Computed values

At the r2SCAN level, Ga5Si (Cmce) shows a volume of 19.3 Å³/atom.
At the r2SCAN+rVV10 level, Fe2NbN2 (P-3) shows a shear modulus of 70 GPa and a Young's modulus of 186 GPa.
At the the RPA on formation and cohesion (on r2SCAN's orbitals) level, LiCaAs (Pnma) shows a cohesive energy by the RPA of 3.12 eV per atom.
At the r2SCAN level, TcCo2B (Cmcm) shows a net moment of 0.87 μB/atom.
At the r2SCAN+rVV10 level, AlTiS3 (C2/m) shows a density of 3.14 g/cm³, an energy above competing phases of 35 meV/atom, a cohesive energy of 5.01 eV/atom and a states at Fermi level of 0.27 per eV per atom.
At the r2SCAN+U level, Cu5O4 (P4/mbm) shows a largest atomic moment of 0.63 μB, a magnetisation of 0.00 T and a lead of parallel spins over the best other order of -35 meV per magnetic atom.
According to r2SCAN, CsMgF3 (Pm-3m) has a calculated band gap of 7.99 eV.
At the diffusion Monte Carlo on cohesion (with LDA's fixed nodes) level, Mg2SbSe3Br (P-3m1) shows a cohesive energy by diffusion Monte Carlo of 3.02 eV per atom.
At the r2SCAN level, Mn5Ir3 (Pbam) shows a largest atomic moment of 3.64 μB, a magnetisation of 0.38 T, a size of the spin polarisation at Fermi level of 34 % and a lead of parallel spins over the best other order of -320 meV per magnetic atom.
According to r2SCAN, SrLa (P-3) has a net moment of 0.02 μB/atom.
At the HSE06+D3 level, (H3O)Fe2O(AsF5)(AsF6)3F2 (C2/m) shows a net moment of 0.00 μB/atom.
At the r2SCAN level, BaPt5In2 (P-3m1) shows a net moment of 0.00 μB/atom.
According to r2SCAN, BaTi2PdAs4 (Pbcm) has a density of 6.03 g/cm³, a cohesive energy of 4.30 eV/atom and a states at Fermi level of 0.31 per eV per atom.
At the r2SCAN+rVV10 level, GeW2S6 (C2/m) shows an energy of formation of -0.60 eV/atom.
At the r2SCAN level, Li8Zn2Ni6O15 (I4/mmm) shows a largest atomic moment of 0.61 μB, a magnetisation of 0.00 T, a size of the spin polarisation at Fermi level of 0.00 % and a lead of parallel spins over the best other order of -61 meV per magnetic atom.
According to r2SCAN, Zr2Mn3Al (R-3m) has a volume of 16.9 Å³/atom.
According to r2SCAN+U, Ti2TaO6 (C2/m) has a net moment per magnetic atom with spins free to turn of 0.00 μB.
At the r2SCAN+U level, Cu2SiO4 (I41/amd) shows a shear modulus of 62 GPa and a Young's modulus of 158 GPa.
At the r2SCAN level, a (11-2) slab of V2BeP (P21/m) shows a work function of 4.63 eV.
At the r2SCAN+rVV10 level, ScInSe3 (P21/m) shows an energy of formation of -1.31 eV/atom.
At the r2SCAN level, PaFe2 (P63/mmc) shows a bulk modulus of 116 GPa.
At the r2SCAN level, Sc3MoN5 (C2/m) shows a volume of 12.3 Å³/atom.
At the r2SCAN level, zinc-blende indium monoantimonide (F-43m) shows a volume of 35.2 Å³/atom. When it is measured, the volume is 34.12 Å³/atom (diffraction).
According to r2SCAN with independent particles and HSE06's gap, C28H2O10N28S4 (P-1) (gap: HSE06, wavelength: 589, thickness: 500) has a spread of the onset of absorption between polarisations of 1.53 eV, an absorption coefficient at 589 nm of 0.00 per μm, a limiting solar efficiency of a film 500 nm thick of 5.5 % and an electronic permittivity by independent particles of 3.61.